Calculated properties

Y3TaO7 [C2221] by G0W0 from r²SCAN => theoretical G₀W₀ gap 5.81 eV
ordered Mg0.8Hg0.2S [Cmc2_1, #36] by G0W0 from r²SCAN => theoretical G₀W₀ gap 4.00 eV
thortveitite-type scandium digermanate by G0W0 from r²SCAN => theoretical G₀W₀ gap 7.15 eV
WSc2Ba3O9 [P-3m1, #164] by G0W0 from r²SCAN => theoretical G₀W₀ gap 4.38 eV
NbBiBa2O6 [R-3, #148] by G0W0 from r²SCAN => theoretical G₀W₀ gap 3.39 eV [measured: NbBiBa2O6 (double perovskite, R-3): band gap = 2.8 eV (film, 300 K, UV-vis-NIR absorption)]
BaGeS3 [P21/c] by G0W0 from r²SCAN => theoretical G₀W₀ gap 4.03 eV
wadeite-type SnRb2Si3O9 by G0W0 from r²SCAN => theoretical G₀W₀ gap 7.52 eV
BeInAlTe4 [I-4], against: ZnTe by G0W0 from r²SCAN => theoretical G₀W₀ gap 2.12 eV
calcium metagermanate [P2_1/c, #14] by G0W0 from r²SCAN => theoretical G₀W₀ gap 6.22 eV
PbGeS2 [P2_1/m, #11] by G0W0 from r²SCAN => theoretical G₀W₀ gap 1.67 eV
Y3InO6 [R-3] by G0W0 from r²SCAN => theoretical G₀W₀ gap 5.76 eV [measured: Y1.5In0.5O3 (alloy, Ia-3): band gap = 4.7 eV (film, UV-vis transmission)]
ScSbS3 [Pnma, #62] by G0W0 from r²SCAN => theoretical G₀W₀ gap 2.32 eV